Computed values

With TASK, we obtain for RbNaLi2S2 (P4mm) an average electron effective mass of 0.48 mₑ.
With DFT (LDA), we obtain for Zr2ZnC (R-3m) a density of electronic states g(E) within roughly 0.2 eV on either side of the Fermi level of 0.332 states/eV per atom and a mean Fermi velocity ⟨vF⟩ of 4.750 10⁵ m/s.
Calculations on TiGe (Cmcm) with DFT (PBEsol) yield a volume of 15.6 A^3/atom.
With DFT (r2SCAN), we obtain for Ba2TlTaO6 (Fm-3m) a lowest optical-branch frequency at the BZ center (negative for an imaginary mode) of -86.20 1/cm, an average high-frequency dielectric constant of 4.831, a mean long-wavelength refractive index of 2.198 and a double refraction (ne − no) of 0.000.
With ωB97X, we obtain for Li2AgPSe2S2 (Fmm2) a theoretical bandgap of 7.42 eV.
With MS-PBEl, we obtain for Au3Sb (I4/mmm) a density of electronic states g(E) within roughly 0.2 eV on either side of the Fermi level of 0.407 states/eV per atom and a mean Fermi velocity ⟨vF⟩ of 7.389 10⁵ m/s.
Calculations on GaAlBP3 (Imm2) with MN15-L yield a hole effective mass mh* harmonically averaged over directions of 0.321 mₑ.
With MACE-MPA-0 (machine-learned potential), we obtain for Al2B2NAs3 (Cm) a lowest optical-branch frequency at the BZ center (negative for an imaginary mode) of 75.09 1/cm.
With rVV10, we obtain for ZrPt2S3Se3 (P3m1) an elastic stiffness constant C44 of 20.78 GPa and a Poisson's ratio νH in the Hill approximation of 0.231.
With PET-OMAD-S+D3(BJ) (machine-learned potential), we obtain for MgLa2SnO6 (R-3) (under uniaxial strain of +1.6% in the [0001] direction) (remark: without LO-TO splitting) an ω_max(Γ) of 639 1/cm. In experiments on unstrained MgLa2SnO6 (P21/c), the highest zone-centre phonon is 668.6 cm⁻¹ (powder, Raman).
With WC, we obtain for GeMo2SiSb2 (P-4m2) a density of electronic states g(E) within roughly 0.2 eV on either side of the Fermi level of 0.749 states/eV per atom.
With MS-B86bl, we obtain for Mn4CP (I422) a total magnetic moment per atom of 1.47 μB per atom.
Calculations on Ti3SSe5 (P3m1) with r2SCAN+D3(BJ) yield a lowest optical-branch frequency at the BZ center (negative for an imaginary mode) of 25.52 1/cm.
Calculations on eta-Ti3N2 (R-3m) (pressurized to 5 GPa) with DFT (r2SCAN) (remark: without LO-TO splitting) yield an ω_max(Γ) of 563 1/cm.
Calculations on B19 MoRh (Pmma) (under uniaxial strain of -1.2% in the [010] direction) with DFT (PBEsol) yield a lowest optical-branch frequency at the BZ center (negative for an imaginary mode) of 87.13 1/cm.
Calculations on magnesium cyanamide (R-3m) (pressurized to 12 GPa) with DFT (PBEsol) yield a lowest optical-branch frequency at the BZ center (negative for an imaginary mode) of 295.1 1/cm.